La₄O [Pm3̄m] | r²SCAN+rVV10 | compression modulus: 49 GPa
ZnSeO₃ [Pnma] | r²SCAN | compression modulus: 94 GPa
BiSc₃Te₂ [Immm] | r²SCAN+rVV10 | compression modulus: 68 GPa
TiP [Fm3̄m] | r²SCAN | compression modulus: 143 GPa
Ta4N5 [I4/m] | r²SCAN | compression modulus: 313 GPa
Th₅As₄Te [C2/m] | r²SCAN+rVV10 | compression modulus: 102 GPa
Sc₅Ga₂O₂ [Imma] | r²SCAN | compression modulus: 95 GPa
Ti₃Se₄ [C2/m] | r²SCAN | compression modulus: 68 GPa
Ag₃TaS₄ [P4̄3m] | r²SCAN | compression modulus: 24 GPa
Ti₂Nb₃Mo₄ [I4/mmm] | r²SCAN | compression modulus: 192 GPa
Cu₂SiTe₂S [Cmc2₁] | r²SCAN | compression modulus: 65 GPa
Ca₂SnO₄ [Pbam] | r²SCAN+rVV10 | compression modulus: 136 GPa; vs expt.: bulk modulus = 125 GPa (orthorhombic Pb2PtO4-type, 300 K, high-pressure synchrotron powder XRD)